DFT results

1. Cu2InAl3 (Fmm2), (110) surface, 6.5 Å film: DFT-PBE work function 4.2 eV
2. Ga4TeSe3 (P3m1): PBE+D3(BJ) calculated widest gap near the Fermi level 0.513 eV, calculated gap between filled and empty levels 0.513 eV
3. monoclinic Ga$_{4}$InAs$_{5}$ (Cm), neutral V$_{As}$ defect (site 2 of 5), 30-atom cell: DFT-r2SCAN (remark: doubtful) net spin moment of the cell 0.988 μB
4. cubic Ni$_{3}$Fe (Fm$\bar{3}$m): DFT (LDA) density of states within about 0.4 eV of the Fermi level 1.410 states/eV per atom, spin polarisation near the Fermi level -44.68 %, largest spin moment on one atom 2.785 μB [experiment: Ni3Fe (Cu3Au type (L1_2), Pm-3m): ordered moment = 2.97 μB (for Fe, 298 K, neutron diffraction and magnetization)]
5. α-GeSe (Pnma), sheet, 3 layers: DFT (LDA) electron affinity 3.9 eV [experiment: GeSe (Pnma): electron affinity = 4.27 eV (ionisation energy less the band gap)]
6. hexagonal WHfC$_{2}$ (P$\bar{6}$m2): PET-OMAD-S (machine-learned potential) volume 11 Å³/atom
7. AlRu (R-3m): MACE-MPA-0 (machine-learned potential) volume 14 Å³/atom [experiment: AlRu (Pm-3m): volume = 13.39 Å³/atom (diffraction)]
8. tetragonal SnSi$_{2}$(110) (I4$_{1}$/amd), 8.7 Å film: DFT-r2SCAN work function 4.8 eV
9. monoclinic GaAl$_{3}$In$_{2}$N$_{6}$ (Cm): PET-OMAD-S (machine-learned potential) bulk modulus 170 GPa
10. rhombohedral Bi$_{3}$As$_{5}$ (R3m), neutral Bi$_{As}$ defect (next to 3 Bi), 32-atom cell: TPSS calculated gap between filled and empty levels 0.000 eV
11. rhombohedral GaInO$_{3}$ (R$\bar{3}$): HSE06@PBE calculated smallest direct gap 3.537 eV [experiment: GaInO3 (β-Ga2O3 type, C2/m): band gap = 3.3 eV (approximate)]
12. orthorhombic LiAgH$_{4}$N$_{2}$ (Fdd2): DFT-PBE electron effective mass 0.87 m_e
13. trigonal Ga$_{2}$In$_{4}$As$_{5}$Sb (P3m1), neutral Sb$_{Ga}$ defect (next to 4 As), 36-atom cell: DFT-PBE mean outward shift of the defect site's first shell of neighbours 0.230 Å, largest shift of a host atom 0.294 Å
14. trigonal HfTe$_{2}$ (P$\bar{3}$m1), two-dimensional crystal, 5 layers: PBE+D3(BJ) mean distance to the nearest neighbour 2.872 Å, height between the outermost atoms 30.00 Å, mean spacing of the layers 6.599 Å
15. C54 TiGe$_{2}$(100), 3.7 Å film: DFT-PBEsol work function 4.1 eV
16. cubic InPdLi$_{2}$ (F$\bar{4}$3m), Pb$_{In}$ defect, 1 in 8: DFT-PBEsol substitution energy 0.2 eV